Compound & Space group & Case & lab value & Method & Remark & Result \\
\hline
BaPbP & P$\bar{6}$m2 & - & - & AM05 & - & volume 31.4 Å^3/atom \\
ordered Li$_{9}$Si$_{1.5}$Ge$_{2.5}$ & P3m1 & - & - & DFT (PBE) & - & D(E) averaged from about 0.4 eV below to about 0.4 eV above E$_{F}$ 0.203 states/eV per atom \\
potassium niobium oxide (KNbO$_{3}$) & Amm2 & - & a = 4.007 Å (perovskite, on the paper's own axes), density 4.59 g/cm³ (298 K) & DFT (PBEsol) & - & lattice parameter a 3.963 angstrom; lattice constant b 5.681 angstrom; unit cell dimension c 5.698 angstrom; crystal density 4.660 g/cm3; mean nearest-neighbour distance 2.077 angstrom \\
SrFe$_{2}$SnO$_{6}$ & P4/mmm & - & - & hybrid DFT (HSE06) & - & computed VBM–CBM gap 0.00 eV \\
PbSb2O6-type SrSb2O6 & P-31m & - & a = 5.272, c = 5.366 Å (294 K, diffraction) & DFT (PBE) & - & crystal density 5.231 g/cm3; mean nearest-neighbour distance 2.084 angstrom; lattice parameter a 5.353 angstrom; unit cell dimension c 5.464 angstrom; average distance from the Sr site to its 6 nearest neighbors 2.580 angstrom \\
SiO2 & P3221 & at 9 GPa & SiO2 (P3221) at ambient pressure: volume 12.56 Å³/atom (diffraction) & non-SCC DFTB (tight binding) & - & volume 10.3 Å^3/atom \\
Ge$_{2}$HfSnO$_{6}$ & P4/mmm & - & - & DFT (PBE) & - & lowest optical phonon frequency at Γ (imaginary shown as negative) -225.8 cm^-1 \\
VSnS$_{2}$Se$_{2}$ & - & freestanding sheet, ΔL/L$_{0}$ = +1.5% along the in-plane direction orthogonal to a shortest lattice vector, other dimensions clamped & - & AM05 & - & net magnetic moment μ 0.13 μ_B/atom \\
LiCrNBr & P-6m2 & at 4 GPa & - & PBE+D3(BJ) & - & lattice parameter a 2.962 angstrom; unit cell dimension c 12.14 angstrom; crystal density 5.506 g/cm3; mean nearest-neighbour distance 2.168 angstrom; average distance from the Cr site to its 6 nearest neighbors 2.277 angstrom \\
titania (TiO$_{2}$) & P3$_{2}$21 & - & TiO2 (anatase, I41/amd): smallest direct gap 3.5 eV & hybrid DFT (HSE06) & - & computed smallest direct gap 4.992 eV \\
Pb2TiSnO6 & P4mm & - & - & MACE-MPA-0 (machine-learned potential) & - & volume 13.8 Å^3/atom \\
MgCu2-type BaPd$_{2}$ & - & - & - & DFT (r2SCAN) & doubtful & D(E) averaged from about 0.2 eV below to about 0.2 eV above E$_{F}$ 0.164 states/eV per atom \\